First-principles data

Q: What does PET-OMAD-S (machine-learned potential) give for NiAs-type TiAs (P63/mmc)?
A: The bulk elastic modulus is 117 GPa.

Q: What does GGA-PBEsol give for CaIrSi3 (I4mm)?
A: The bulk elastic modulus is 120 GPa.

Q: What does PET-OMAD-S (machine-learned potential) give for rock-salt ScAs (Fm-3m) (at 5 GPa)?
A: The bulk elastic modulus is 103 GPa.

Task: estimate the GGA-PBEsol result for Li (Im-3m) (at 1 GPa).
Answer: bulk elastic modulus 17 GPa
Measurements on Li (Im-3m) at ambient pressure find a bulk modulus of 11.556 GPa (isothermal, piston-cylinder compression).

Task: estimate the r²SCAN result for W3Nb2 (I4/mmm).
Answer: bulk elastic modulus 255 GPa

Q: What does GGA-PBEsol give for theta-Al2Cu?
A: The bulk elastic modulus is 109 GPa.
In the lab, it shows a bulk modulus of 117 GPa (powder, equation of state fit).

Q: What does GGA-PBE give for CsCl-type ScAg?
A: The bulk elastic modulus is 81 GPa.

Task: estimate the PET-OMat-S (machine-learned potential) result for TaNbN (P3m1).
Answer: bulk elastic modulus 235 GPa